Calculated properties

compound; space group; system; functional; remark; result; experiment
triclinic Ga6Al2P2SiSb5; P1; pair in the close arrangement; GGA-PBEsol; doubtful: the reference from which the result counts may be unsound; pair interaction energy (negative = attractive) 0.175 eV; -
A15 V3Co; -; Rh_{Co}, 1/8 substitution; r²SCAN; -; "a-axis length 4.633 Å; average of the 12 shortest interatomic distances from the doping site 2.627 Å; change in average atomic volume 1.149 %"; -
rhombohedral CdCN2(11-20); R-3m; 5.3-Å-thick slab; HSE; -; calculated E_g (direct) 3.326 eV; -
monoclinic Mn2VPO7; Cm; Fe_{Mn}, 1/8 substitution; GGA-PBEsol; doubtful: the cell isn't fully relaxed; "net spin magnetisation per cell 39 μB; highest spin moment of any atom 3.999 μB"; -
tetragonal Cs2MoOCl5(100); I4mm; 10.7-Å-thick slab; HSE12s; -; calculated bandgap energy 2.94 eV; -
trigonal ZrNb2MoS8; P3m1; Vac_{S}^0 (site 6 of 8), cell size N_atoms = 36; r²SCAN; doubtful: the cells may differ in a second way, such as a distortion that only some of them made, so their differences needn't come from the stated change; "N(E) within ~0.4 eV of E_F 0.365 states/eV per atom; spin polarization near the Fermi level -17.88 %"; -
tetragonal CaPtGeSi2; I4mm; -; HSE; -; N(E) within ~0.2 eV of E_F 0.233 states/eV per atom; -
tetragonal HgZnO2(110); I-42d; 3.5-Å-thick slab; vdW-DF3-opt1; doubtful: it includes the strain energy of another functional's geometry; surface energy per unit area 0.60 J/m^2; -
tetragonal SrRuSn3(100); I4mm; 4.8-Å-thick slab; GGA-PBEsol; -; calculated bandgap energy 0.00 eV; -
cubic BaZrO3; Pm-3m; Nb substituting for Zr, 1 in 8; optB88-vdW; doubtful: it includes the strain energy of another functional's geometry; energy of substitution 2.69 eV; -
FrCrSe2; R-3m; (11-20) surface, 7.7 Å film; GGA-PBEsol; -; ionization energy 2.89 eV; -
monoclinic Cu2HgGeSe3Te; Cm; -; DFT-LDA; -; N(E) within ~0.4 eV of E_F 0.158 states/eV per atom; -
tetragonal Zr5NiZn4(101); P4/mmm; 9.6-Å-thick slab; r²SCAN; -; work function φ 3.89 eV; -
rhombohedral AgNiTe2; R-3m; Co_{Ag}, 1/7 substitution; HSE; -; energy of substitution 0.11 eV; -
Au8CuSn2; Immm; neutral C interstitial, 33-atom cell; MS-B86bl; -; N(E) within ~0.4 eV of E_F 0.305 states/eV per atom; -
monoclinic Y2ScIn3Se6; C2/m; Ca_{Y}, 1/6 substitution; GGA-PBEsol; -; "a-axis length 6.964 Å; length of lattice vector b 12.03 Å; c lattice constant 7.797 Å; average of the 6 shortest interatomic distances from the doping site 2.908 Å; change in average atomic volume -0.863 %"; -
Pt2PdNi5; R3m; -; MACE-MPA-0 (machine-learned potential); -; "elastic modulus C44 79.46 GPa; Poisson's ratio from the Hill-averaged bulk and shear moduli 0.319"; -
MgFe6P4; P-6m2; As substituting for P (6-fold site), 1 in 12; r²SCAN; -; "a-axis length 6.544 Å; c lattice constant 3.341 Å; average of the 6 shortest interatomic distances from the doping site 2.327 Å; change in average atomic volume 1.034 %"; -
orthorhombic WSSe; Pnnm; two-dimensional structure, 2 layers thick; mTASK; -; electron affinity χ 3.38 eV; -
orthorhombic VBr2I; Cmcm; Se_{Br}, 1/16 substitution; r2SCAN+D3(BJ)-ATM; -; "net spin magnetisation per cell 15 μB; highest spin moment of any atom 1.946 μB"; -
tetragonal Ti5In2Sn; I4/mmm; -; r²SCAN; -; "a-axis length 4.161 Å; c lattice constant 17.05 Å; D_calc 6.613 g/cm^3; mean nearest-neighbor separation 2.931 Å; separation of the closest pair of atoms 2.927 Å"; -
CdHgMg2SSe3; Cm; -; PET-OMAD-S (machine-learned potential); -; "speed of sound (shear waves, polycrystal) 1.639 km/s; Θ_D (elastic) 185.0 K"; -
beta-Ge3N4; P63/m; Mg substituting for Ge, 1 in 12; GGA-PBEsol; doubtful: the moment doesn't fit the electron count, so bands are partly filled on this k-mesh; "calculated largest spacing between adjacent energy levels near the Fermi level 1.763 eV; calculated HOMO-LUMO energy gap ΔE_HL 0.000 eV"; -
orthorhombic Sc2MnRh3(100); Cmmm; 4.4-Å-thick slab; HSEsol; -; total magnetic moment per atom 0.81 μB per atom; -
ScAu5; P-62m; -; r²SCAN; -; "a-axis length 5.037 Å; c lattice constant 4.883 Å; D_calc 15.94 g/cm^3; mean nearest-neighbor separation 2.882 Å; separation of the closest pair of atoms 2.855 Å"; -
monoclinic NiNb2S6; C2/m; two-dimensional structure, layer count 1; rVV10; -; N(E) within ~0.2 eV of E_F 0.195 states/eV per atom; -
Cu2SnS3; Imm2; -; PET-OMat-S (machine-learned potential); -; mean atomic volume 20.5 Å^3/atom; Cu2SnS3 (Cc): volume 20.06 Å³/atom (293 K, diffraction)
trigonal NaMgCuF6; P312; -; r²SCAN; doubtful; harmonic mean of the directional hole effective masses 6.678 mₑ; -
Pb3TiSn2O9; P3m1; In substituting for Pb (site 3 of 3), 1 in 6; HSE; doubtful: it includes the strain energy of another functional's geometry; energy of substitution 1.24 eV; -
trigonal Sc2Pd3Al; P-3m1; Sc_{Pd}^0 (next to 3 Al, 6 Pd and 5 Sc), 48-atom host supercell, chemical potentials taken from the elemental phases; r²SCAN; -; energy of formation 2.14 eV; -
Hg2GeSiP4; I-4; -; MACE-MPA-0+D3(BJ) (machine-learned potential); -; "elastic modulus C44 36.26 GPa; highest Γ-point phonon frequency of the simulation cell 423.8 1/cm; Poisson's ratio from the Hill-averaged bulk and shear moduli 0.354; longitudinal wave speed c_L in a polycrystal 4.524 km/s; speed of sound (shear waves, polycrystal) 2.148 km/s; Θ_D (elastic) 258.6 K"; -
monoclinic Ti3W5; C2/m; Vac_{W}^0 (next to 2 Ti and 6 W), cell size N_atoms = 24; optB86b-vdW; -; N(E) within ~0.4 eV of E_F 1.059 states/eV per atom; -